Simulation summary

When In3GaAs2P2 (space group Pmm2) is calculated with DFT (r2SCAN), the volume is 25.6 Å3/atom. We ran hybrid DFT (HSE06) on AcZnPO (space group P4/nmm) and found that its volume is 19.5 Å3/atom. Measurements on LuH2O2Cl (P21/m) find a volume of 11.46 Å³/atom (140 K, diffraction). We ran hybrid DFT (HSE06) on monoclinic LuH<sub>2</sub>O<sub>2</sub>Cl (space group P2<sub>1</sub>/m) and found that its volume is 11.7 Å3/atom. When triclinic Co<sub>2</sub>Pt<sub>2</sub>Ni<sub>3</sub> (space group P-1) is calculated with EAM (force field), the volume is 11.8 Å3/atom. As measured, Sn (I4/mmm) has a volume of 29.51 Å³/atom (diffraction). When bct tin (space group I4/mmm) is calculated with SevenNet-l3i5 (machine-learned potential), the volume is 28.1 Å3/atom. We ran PET-OMat-S (machine-learned potential) on monoclinic ScBiS<sub>3</sub> (space group P2<sub>1</sub>/m) and found that its volume is 26.0 Å3/atom. We ran DFT-PBEsol on Ga4Sb3As (space group Amm2) and found that its volume is 28.7 Å3/atom. We ran DFT-PBEsol on monoclinic Ta<sub>2</sub>Mo<sub>3</sub>CrN<sub>6</sub> (space group C2/m) and found that its volume is 9.8 Å3/atom.